DFT results

compound  symmetry  system  experiment  theory  remark  result
rhombohedral ordered Sc$_{0.5}$Ga$_{0.5}$N  R$\bar{3}$m, #166  -  -  r2SCAN meta-GGA  without LO-TO splitting  highest optical phonon frequency at Γ 658 cm^-1
tetragonal PdCo$_{4}$  I4/mmm, #139  under biaxial strain of -0.75% in the (100) plane  -  PET-OMat-S (machine-learned potential)  -  mean atomic volume 11.7 Å³ per atom
orthorhombic Ti$_{4}$N  Cmce, #64  in the Zr$_{4}$N lattice  -  r2SCAN meta-GGA  -  average nearest-neighbor distance 2.125 angstrom; d$_{avg}$ (Ti site to first-shell neighbours) 2.154 angstrom
tetragonal CdGdAsO  P4/nmm, #129  -  -  PBEsol+SOC  -  net magnetization 1.74 μB/atom
orthorhombic MoNb$_{2}$O$_{8}$  Cmm2, #35  -  -  r2SCAN meta-GGA  -  distance from Mo to its farthest first-shell neighbor 1.905 angstrom
monoclinic AlGaInTe$_{3}$  Cm, #8  under biaxial strain of +0.8% in the (001) plane  -  PET-MAD-S 1.6+D3(BJ) (machine-learned potential)  -  mean atomic volume 32.8 Å³ per atom
LaZn4Ga2  Cmmm  -  -  PBEsol+D3(BJ)  doubtful: it includes the strain energy of another functional's geometry  ΔE$_{f}$ -0.35 eV atom⁻¹
trigonal GaCuNi$_{3}$Ca$_{2}$Si  P3m1, #156  -  -  DFT (PBEsol)  without LO-TO splitting  highest optical phonon frequency at Γ 354 cm^-1
orthorhombic Pb$_{2}$Sr$_{3}$O$_{7}$  Cmcm, #63  -  -  r2SCAN meta-GGA  -  electron band mass 0.55 m_e
cubic Fe$_{3}$As  Pm$\bar{3}$m, #221  -  -  DFT (PBEsol)  -  Debye temperature from elastic constants 217.7 K
cubic CdCoMn$_{2}$  F$\bar{4}$3m, #216  -  -  PBEsol+SOC  not the ground state  net magnetization 1.78 μB/atom
tetragonal InPt$_{2}$Ti$_{2}$Sb  I$\bar{4}$2d, #122  under biaxial strain of +2.4% in the (001) plane  -  MACE-MPA-0 (machine-learned potential)  -  mean atomic volume 20.6 Å³ per atom
orthorhombic TiCu$_{2}$PbS$_{4}$  I222, #23  at a pressure of 3 GPa  -  PET-OMAD-S (machine-learned potential)  -  mean atomic volume 18.6 Å³ per atom
monoclinic PdLaMg  C2/m, #12  at a pressure of 2 GPa  -  BEEF-vdW  -  mean density of states in a window of roughly ±0.2 eV centred on E$_{F}$ 0.864 states/eV per atom
Cr3Si-type PtTi$_{3}$  -  -  -  r2SCAN meta-GGA  -  Poisson's ratio (Voigt–Reuss–Hill average) 0.347; speed of sound (longitudinal, polycrystalline) 5.280 km s⁻¹; shear sound speed (polycrystalline) 2.555 km s⁻¹; Debye temperature from elastic constants 340.2 K
trigonal PtSn$_{2}$ZrS$_{8}$  P3m1, #156  uniaxial [1$\bar{1}$00] strain of +3%  -  r2SCAN+rVV10  -  hole effective mass (harmonic mean over directions) 3.013 m_e; energy difference ΔE with respect to the unstrained lattice 8.149 meV atom⁻¹; axial stress under uniaxial loading (tensile positive) 4.016 GPa
tetragonal CuCsBr$_{3}$  I4/mmm, #139  +2.4% strain along the [001] axis, no transverse cell relaxation  -  MACE-MPA-0 (machine-learned potential)  -  energy difference ΔE with respect to the unstrained lattice 1.080 meV atom⁻¹; axial stress under uniaxial loading (tensile positive) 0.404 GPa
trigonal ordered ZrS$_{0.5}$Se$_{1.25}$Te$_{0.25}$  P3m1, #156  under biaxial strain of +0.75% in the (0001) plane  -  HSE06+D3(BJ)  -  mean density of states in a window of roughly ±0.4 eV centred on E$_{F}$ 0.141 states/eV per atom
hexagonal SnInCa  P6$_{3}$/mmc, #194  at a pressure of 2 GPa  -  r2SCAN-L  -  mean density of states in a window of roughly ±0.2 eV centred on E$_{F}$ 0.328 states/eV per atom
tetragonal LaSbS  P4/nmm, #129  -  -  DFT (PBEsol)  -  mean atomic volume 25.5 Å³ per atom
orthorhombic RhW$_{4}$MoTa$_{6}$  Imm2, #44  -  -  r2SCAN meta-GGA  -  ΔE$_{f}$ -0.21 eV atom⁻¹
rhombohedral NbAu$_{2}$Se  R$\bar{3}$m, #166  -  -  DFT (PBEsol)  -  mean atomic volume 20.1 Å³ per atom
cubic Sc$_{6}$Mg$_{2}$N  Fm$\bar{3}$m, #225  -  -  DFT (PBEsol)  -  lattice parameter along the a axis 9.048 angstrom; calculated density 2.980 g cm⁻³; average nearest-neighbor distance 2.418 angstrom
tetragonal ScSmSi  I4/mmm, #139  -  -  WC  -  net magnetization 2.02 μB/atom
monoclinic HgCu$_{2}$SiSeS$_{2}$Te  Cm, #8  -  -  r2SCAN meta-GGA  -  Debye temperature from elastic constants 242.3 K
C34H42N6NiS4  P-1  -  volume = 10.96 Å³/atom (296 K, diffraction)  HSE06+D3(BJ)  doubtful: the cell isn't fully relaxed  mean atomic volume 10.0 Å³ per atom
trigonal CoIrRu  P3m1, #156  -  -  r2SCAN meta-GGA  doubtful: it includes the strain energy of another functional's geometry  ΔE$_{f}$ 0.04 eV atom⁻¹
cubic Cd$_{2}$Ca$_{6}$N  Fm$\bar{3}$m, #225  -  -  r2SCAN meta-GGA  -  calculated density 3.091 g cm⁻³; average nearest-neighbor distance 2.661 angstrom; lattice parameter along the a axis 10.10 angstrom; average Cd-site bond length (12 nearest neighbors) 3.573 angstrom
orthorhombic TiN$_{2}$  Pnnm, #58  -  -  RPA@r2SCAN  -  ΔE$_{f}$ -0.55 eV atom⁻¹
monoclinic Au$_{3}$CoCa$_{2}$  C2/m, #12  -  -  HISS  -  mean atomic volume 20.8 Å³ per atom
cubic Br  I$\bar{4}$3m, #217  -  Br (Cmce): volume = 32.57 Å³/atom (123 K, diffraction)  rev-vdW-DF2  -  mean atomic volume 54.3 Å³ per atom
rhombohedral ordered InTe$_{0.5}$Se$_{0.25}$S$_{0.25}$  R3m, #160  under biaxial strain of +2.25% in the (0001) plane  -  rVV10  -  calculated energy gap 0.00 eV